Computed values

When Na6WN4 [P63mc] is calculated with r2SCAN meta-GGA, the mean atomic volume is 14.7 Å³/atom.
We ran r2SCAN meta-GGA on CsBeSiH5 [P21/c] and found that its formation energy per atom is -0.20 eV atom⁻¹.
When the gamma-MoNi3(011) surface (spin-restricted) is calculated with r2SCAN meta-GGA, the surface energy per unit area is 2.76 J/m^2.
When the LuSb3Se6(001) surface [P21/c] (slab: large) is calculated with the study of adsorption in HSE06 (starting from r²SCAN+rVV10's structures), the E_ads of CO (HSE06) is -0.43 eV.
When Hf6Zr4SnO21 [P-1] is calculated with r2SCAN meta-GGA, the Wulff-shape surface energy Σγ_hkl A_hkl/ΣA_hkl is 0.51 J/m^2, the relative area of the most exposed facet family in the Wulff construction is 73 %, the Wulff shape flatness is 5.42, the elongation of the Wulff shape is 1.08, the Wadell sphericity of the Wulff polyhedron is 0.57 and the energy of formation for a particle 5 nanometres in size is -3.514 eV atom⁻¹.
When Ga3AlP4 [I-42m] is calculated with r2SCAN meta-GGA, the K_0 is 88 GPa.
When NaCeZr2N4 [R-3m] is calculated with DFT (PBEsol) (remark: the magnetic order is undecided), the magnetic moment per atom is 0.10 μB per atom.
When ScV2O4 [R3m] is calculated with r2SCAN meta-GGA (remark: the magnetic order is undecided), the maximum atomic magnetic moment μ_max is 2.00 μ_B, the J_s is 0.30 T and the FM stabilisation energy against the most favourable competing order is -72.4 meV per magnetic atom.
In the lab, CeS2 (orthorhombic, Pnma) shows a density of 4.9 g/cm³. In the lab, CeS2 (phase not stated) shows a cohesive energy of 385.25 kcal/mol. We ran r2SCAN meta-GGA on CeS2 [P21/c] and found that its theoretical density is 5.02 g/cc, its cohesive energy is 5.35 eV atom⁻¹ and its Fermi-level density of states is 0.029 per eV per atom.
When RhZnSb [F-43m] is calculated with r2SCAN meta-GGA, the magnetic moment per atom is 0.00 μB per atom.
When Ca7La16BeSn8O48 [R3] is calculated with HSE06 hybrid DFT, the theoretical density is 6.16 g/cc.
We ran DFT (PBEsol) on BaB3P5 [P-421m] and found that its magnetic moment per atom is 0.00 μB per atom.
When Ho2ScIr2Si3 [Cmcm] is calculated with r2SCAN meta-GGA (remark: 4f moments left out), the magnetic moment per atom is 0.00 μB per atom.
We ran r2SCAN meta-GGA on the Be2GeSiN4(102) surface [I-42m] and found that its surface energy per unit area is 2.49 J/m^2.
We ran r²SCAN+rVV10 on Sr5Ge2Te2 [Cmce] and found that its shear modulus G is 26 GPa and its modulus of elasticity in tension is 63 GPa.
Experiment gives NiTiO3 (R-3) an ordered moment of 2.25 μB (powder, for Ni, neutron diffraction) and a saturation moment per atom of 0.446 μB (in a saturating field, 1.5 K, pulsed-field magnetisation). When NiTiO3 [Imm2] is calculated with r2SCAN meta-GGA, the maximum atomic magnetic moment μ_max is 1.59 μ_B, the J_s is 0.00 T and the FM stabilisation energy against the most favourable competing order is -30 meV per magnetic atom.
When Tl2TiO5 [Pnma] is calculated with r²SCAN+rVV10 (remark: no self-trapped carrier was found), the self-trapping energy of the electron polaron is 0.00 eV.
When Mg3Be4CdH16 [P-4] is calculated with r2SCAN meta-GGA, the separation between the STH level and the top of the valence band is 3.80 eV and the self-trapped hole (STH) binding energy is 1.37 eV.
We ran DD-r²SCANH with spin-orbit coupling on MgBe4Se2S3 [Imm2] and found that its calculated bandgap is 4.17 eV.
We ran r2SCAN meta-GGA on Sr16PoTe15O64 [P2] and found that its mean atomic volume is 15.5 Å³/atom.
When Ba2NdFeO6 [Fm-3m] is calculated with r²SCAN+U, the K_0 is 136 GPa.
We ran r2SCAN meta-GGA on hydrogen at an interstitial site (H_i) in FeNi15Ga2Sb2 [R-3m] and found that its binding energy E_b of one inserted H atom is 0.34 eV, its relaxation volume of one H interstitial is 1.7 Å³, its change in total magnetization of the cell upon insertion of one H atom is -1.04 μ_B and its drop in the cell's total magnetization with one H atom added is 1.04 μ_B.
We ran r2SCAN meta-GGA on β-MoGe2 and found that its formation energy per atom is -0.10 eV atom⁻¹.
We ran r2SCAN meta-GGA on Hf4Zr2Ti2N9 [Immm] and found that its mean atomic volume is 11.8 Å³/atom.
We ran r2SCAN meta-GGA on the Ta2N(20-21) surface [P-31m] and found that its work function is 3.64 eV.
When CoRuAlSi [P4/nmm] is calculated with r2SCAN meta-GGA, the ΔE vs. competing phases is 20 meV atom⁻¹ and the Fermi-level density of states is 0.19 per eV per atom.
When low-BaSi2O5 is calculated with HSE06 hybrid DFT, the calculated smallest valence-to-conduction band separation at the same k-point is 6.79 eV.
When KCu3WS4 [P21] (gap: HSE06, wavelength: 589, thickness: 500) is calculated with r2SCAN meta-GGA, the calculated Kane energy at the minimum direct band gap is 0.00 eV.
We ran r2SCAN meta-GGA on Tl2HfO3 [F-43m] and found that its K_0 is 24 GPa.
We ran r2SCAN meta-GGA on TiOI2 [Cmc21] and found that its formation energy per atom is -1.75 eV atom⁻¹.
In the lab, InP (zincblende, F-43m) shows a density of 4810 kg/m³ (298 K) and a cohesive energy of 3.36 eV per atom. We ran r²SCAN+rVV10 on wurtzite InP [P63mc] and found that its theoretical density is 4.75 g/cc, its ΔE vs. competing phases is -245 meV atom⁻¹ and its cohesive energy is 3.44 eV atom⁻¹.
We ran a hydrogen-like model (on r²SCAN's band mass) on interstitial H in CdInSbTe [R3m] (remark: a hydrogen-like estimate) and found that its defect donor level below the conduction band edge is 0.00 eV and its deepest defect level measured from the nearest band edge is 0.00 eV.